First-principles data

NaLiMnI3Br (P1) by HSE06 hybrid DFT -> orientationally averaged effective hole mass (harmonic average) 1.224 mₑ, Hill-averaged shear modulus G$_{H}$ 2.64 GPa, modulus of elasticity (Hill average) 7.06 GPa, maximum spin magnetic moment on a single atom 4.568 Bohr magnetons, mixing energy relative to NaLiMnI$_{4}$ and NaLiMnBr$_{4}$ in the I$\bar{4}$ structure 1.001 meV/atom, VRH Poisson's ratio 0.336
B2 Ba2 Mg1 S6 (C2/m), (100) surface, film 5.0 angstroms in thickness by r2SCAN meta-GGA -> E$_{vac}$ − E$_{VBM}$ 4.36 eV
Hf5 Pt3 (P6$_{3}$/mcm), neutral Hf vacancy (VHf) (8-fold site), 32-site supercell by DFT (PBEsol) -> density of states within about 0.4 eV of the Fermi energy 0.866 states/eV per atom
Cu1 In1 Sc1 (P$\bar{6}$2m), (10$\bar{1}$0) surface, film 12.7 angstroms in thickness by vdW-DF2 (remark: doubtful: it includes the strain energy of another functional's geometry) -> surface formation energy 1.00 J/m2
Hg1 P2 (P$\bar{3}$m1), neutral P antisite on the Hg site (PHg), 27-site supercell by rVV10 -> average outward relaxation of the first-neighbor shell around the defect 0.003 Å, maximum atomic displacement in the host lattice 0.571 Å
Ta3W3Mo2 (P-1), neutral Mo-on-Ta antisite (next to 2 Mo and 6 W), 32-atom cell by r2SCAN meta-GGA -> density of states within about 0.4 eV of the Fermi energy 0.469 states/eV per atom
Zr3Fe2Rh (P4/mmm), neutral Zr vacancy (next to 8 Fe and 6 Zr), 24-atom cell by r2SCAN meta-GGA -> density of states within about 0.4 eV of the Fermi energy 0.754 states/eV per atom, spin polarization P close to the Fermi level -5.42 %, total spin magnetic moment of the cell 11.18 Bohr magnetons, maximum spin magnetic moment on a single atom 2.364 Bohr magnetons
Hf1 S6 Zr2 (P$\bar{3}$1m) by DFT-LDA -> orientationally averaged effective hole mass (harmonic average) 0.741 mₑ
full-Heusler MnCo$_{2}$Al, Ir substituting for Co (IrCo), sublattice concentration 1/16 by DFT (PBEsol) -> energy of substitution -0.34 eV
Au2 Pd1 Sb2 Sn2 (C2/m) by HISS+SOC -> calculated E$_{gap}$ 0.00 eV
low-pressure Mg$_{3}$BN$_{3}$, Pt substituting for B (PtB), sublattice concentration 1/6 by HSE06 hybrid DFT -> calculated largest energy gap near the Fermi level 1.268 eV, calculated energy gap between occupied and unoccupied states 0.715 eV, total spin magnetic moment of the cell 1 Bohr magnetons, maximum spin magnetic moment on a single atom 0.391 Bohr magnetons
Cr2 Mn1 Se4 (Fd$\bar{3}$m), neutral Cr antisite on the Mn site (CrMn), 28-site supercell by HSE06 hybrid DFT -> calculated largest energy gap near the Fermi level 0.551 eV, calculated energy gap between occupied and unoccupied states 0.000 eV, total spin magnetic moment of the cell 43 Bohr magnetons, maximum spin magnetic moment on a single atom 4.436 Bohr magnetons
La6 N1 O1 Sn2 (Fm$\bar{3}$m), Al substituting for Sn (AlSn), sublattice concentration 1/8 by DFT (PBEsol) (remark: doubtful) -> energy of substitution 1.29 eV
Y2TiPd9 (P4/mmm), neutral Y vacancy, 24-atom cell by MS-PBEl -> density of states within about 0.4 eV of the Fermi energy 0.740 states/eV per atom
Cd1 Hg2 S3 (Cm), neutral Hg antisite on the Cd site (HgCd), 30-site supercell by DFT (PBEsol) -> average outward relaxation of the first-neighbor shell around the defect 0.018 Å, maximum atomic displacement in the host lattice 0.018 Å
Bi1 F6 Ni1 (R$\bar{3}$), Cd substituting for Ni (CdNi), sublattice concentration 1/4 by r2SCAN meta-GGA (remark: doubtful: the cells may differ in a second way, such as a distortion that only some of them made, so their differences needn't come from the stated change) -> energy of substitution -0.09 eV
zeta phase FeZn$_{13}$ by r2SCAN meta-GGA -> lattice constant a 10.61 Å, unit-cell parameter b 7.483 Å, lattice constant c 4.999 Å, conventional unit cell angle β 100.9 degrees; vs experimental value: a = 13.408, b = 7.605, c = 5.074 Å (X-ray diffraction, on the paper's own axes)
CoCu2Al3 (P3m1), (11-20) surface, 5.4 Å film by r2SCAN meta-GGA -> calculated E$_{gap}$ 0.00 eV
Sc3 Zr1 (P$\bar{6}$m2), (11$\bar{2}$0) surface, film 4.9 angstroms in thickness by HSE06 hybrid DFT (remark: doubtful: it includes the strain energy of another functional's geometry) -> surface formation energy 1.36 J/m2
Cu1 Ni1 Pt2 Ti2 Zn2 (P$\bar{4}$m2), neutral Ni vacancy (VNi), 32-atom host supercell, chemical potentials taken from the elemental phases by HSE06 hybrid DFT (remark: doubtful: it includes the strain energy of another functional's geometry) -> formation energy E$_{f}$ 0.50 eV
Ga1 In1 Rh3 S2 (R$\bar{3}$m) by PET-OMat-S (machine-learned potential) -> Hill-averaged shear modulus G$_{H}$ 59.00 GPa, modulus of elasticity (Hill average) 150.3 GPa, stiffness matrix element C11 211.8 GPa, stiffness matrix element C12 64.91 GPa, stiffness matrix element C13 63.25 GPa, stiffness matrix element C33 191.7 GPa
MgYNi2Si2 (P-3m1), (10-10) surface, 7.0 Å film by PBEsol+DMFT -> largest local d moment surviving at long times in the paramagnet 0.065 Bohr magnetons, max. instantaneous d moment 0.964 Bohr magnetons, ratio of the quasiparticle effective mass to the band mass 1.125
C1 Nb1 Sn1 V1 (P$\bar{6}$m2) by SevenNet-l3i5 (machine-learned potential) -> V/N 14.7 A^3/atom
Fe1 O8 Rb1 S2 (P$\bar{3}$), neutral O vacancy (VO) (4-fold site), 36-atom host supercell, chemical potentials taken from the elemental phases by HSE06 hybrid DFT (remark: not the ground state; doubtful: it includes the strain energy of another functional's geometry) -> formation energy E$_{f}$ 2.65 eV